zinc-blende ZnTe
functional: PET-MAD-S 1.6 (machine-learned potential)
Hill shear modulus: 24.28 GPa
polycrystalline Young's modulus (Hill): 62.21 GPa
C11: 68.46 GPa
C12: 36.87 GPa
C44: 32.38 GPa
Poisson's ratio (Voigt–Reuss–Hill average): 0.281
expt.: shear modulus 23.5 GPa, Young's modulus 64 GPa (zincblende, isotropic polycrystal average), C11 72.2 GPa (cubic), C12 40.7 GPa (cubic), C44 32.1 GPa, Poisson's ratio 0.3 (isotropic average of measured elastic constants)

rhombohedral Co3GeSnS2 [R-3m, no. 166]
functional: PET-OMat-S (machine-learned potential)
Hill shear modulus: 60.76 GPa
polycrystalline Young's modulus (Hill): 152.0 GPa
C11: 168.5 GPa
C12: 65.31 GPa
C13: 64.66 GPa
C33: 188.8 GPa

orthorhombic PdFePtNi [Pmmm, no. 47]
functional: SevenNet-l3i5 (machine-learned potential)
Hill shear modulus: 60.14 GPa
polycrystalline Young's modulus (Hill): 161.6 GPa
Poisson's ratio (Voigt–Reuss–Hill average): 0.343
longitudinal wave speed c_L in a polycrystal: 4.476 km/s
speed of sound (shear waves, polycrystal): 2.187 km/s
elastic Debye temperature θ_D: 305.4 K

CoCu [R-3m]
functional: MACE-MPA-0 (machine-learned potential)
Hill shear modulus: 76.99 GPa
polycrystalline Young's modulus (Hill): 201.4 GPa
C11: 331.1 GPa
C12: 149.3 GPa
C13: 84.37 GPa
C33: 292.1 GPa

hexagonal Sn3Ge3N8 [P-6, no. 174]
functional: SevenNet-l3i5 (machine-learned potential)
Hill shear modulus: 51.56 GPa
polycrystalline Young's modulus (Hill): 134.4 GPa
C11: 180.6 GPa
C12: 91.70 GPa
C13: 57.23 GPa
C33: 256.1 GPa

tetragonal Sn2CO2 [I-4m2, no. 119]
functional: MACE-MPA-0+D3(BJ) (machine-learned potential)
remark: doubtful: the cell is unstable against strain in DFT
Hill shear modulus: 24.23 GPa
polycrystalline Young's modulus (Hill): 66.38 GPa
C11: 216.9 GPa
C12: 74.65 GPa
C13: 62.04 GPa
C33: 70.59 GPa

cubic InAs (indium arsenide) [Pa-3, no. 205]
functional: PET-OMat-S (machine-learned potential)
Hill shear modulus: 24.32 GPa
polycrystalline Young's modulus (Hill): 62.06 GPa
C11: 79.41 GPa
C12: 29.43 GPa
C44: 23.89 GPa
Poisson's ratio (Voigt–Reuss–Hill average): 0.276
expt.: InAs (F-43m): shear modulus 29.5 GPa (isotropic average of measured elastic constants), Young's modulus 74 GPa, Poisson's ratio 0.282 (isotropic average of measured elastic constants)

monoclinic CdAlS2Cl [P2/m, no. 10]
functional: MACE-MPA-0 (machine-learned potential)
Hill shear modulus: 20.00 GPa
polycrystalline Young's modulus (Hill): 51.44 GPa
Poisson's ratio (Voigt–Reuss–Hill average): 0.286
longitudinal wave speed c_L in a polycrystal: 4.485 km/s
speed of sound (shear waves, polycrystal): 2.455 km/s
elastic Debye temperature θ_D: 282.9 K

Ni3Zn3GaSb [Amm2]
functional: SevenNet-l3i5 (machine-learned potential)
Hill shear modulus: 23.06 GPa
polycrystalline Young's modulus (Hill): 65.11 GPa
Poisson's ratio (Voigt–Reuss–Hill average): 0.412
longitudinal wave speed c_L in a polycrystal: 4.303 km/s
speed of sound (shear waves, polycrystal): 1.667 km/s
elastic Debye temperature θ_D: 232.9 K

TiZr2VN4 [P4mm]
functional: MACE-MPA-0 (machine-learned potential)
Hill shear modulus: 107.9 GPa
polycrystalline Young's modulus (Hill): 279.9 GPa
C11: 396.2 GPa
C12: 186.8 GPa
C13: 138.4 GPa
C33: 360.2 GPa

monoclinic W2NbGe2Si4 [C2/m, no. 12]
functional: PET-OMAD-S (machine-learned potential)
Hill shear modulus: 140.7 GPa
polycrystalline Young's modulus (Hill): 337.3 GPa
Poisson's ratio (Voigt–Reuss–Hill average): 0.198
longitudinal wave speed c_L in a polycrystal: 6.333 km/s
speed of sound (shear waves, polycrystal): 3.885 km/s
elastic Debye temperature θ_D: 527.1 K

trigonal AlB2P2Sb [P3m1, no. 156], at the lattice parameters of AlB2P2As
functional: DFT-PBE
Hill shear modulus: 66.71 GPa
polycrystalline Young's modulus (Hill): 173.7 GPa
C11: 230.8 GPa
C12: 89.36 GPa
C13: 93.74 GPa
C33: 312.9 GPa

tetragonal YSc2InN4 [I-4m2, no. 119]
functional: PET-OMat-S (machine-learned potential)
Hill shear modulus: 112.3 GPa
polycrystalline Young's modulus (Hill): 275.0 GPa
C11: 293.5 GPa
C12: 96.52 GPa
C13: 104.6 GPa
C33: 298.0 GPa

orthorhombic Ba4BiSb [Cmcm, no. 63]
functional: MACE-MPA-0 (machine-learned potential)
Hill shear modulus: 11.94 GPa
polycrystalline Young's modulus (Hill): 30.25 GPa
ω_max(Γ) of the simulation cell: 92.62 1/cm
relative energy vs. I4mm ordering: 3.392 meV per atom

tetragonal BaCaSn2O6 [P4/mmm, no. 123]
functional: DFT-PBE
Hill shear modulus: 80.82 GPa
polycrystalline Young's modulus (Hill): 203.3 GPa
C11: 262.1 GPa
C12: 84.02 GPa
C13: 75.12 GPa

hexagonal Li3As (lithium arsenide) [P63/mmc, no. 194], at the lattice parameters of Li3P
functional: DFT-PBEsol
Hill shear modulus: 37.85 GPa
polycrystalline Young's modulus (Hill): 90.72 GPa
C11: 120.2 GPa
C12: 29.75 GPa
C13: 8.22 GPa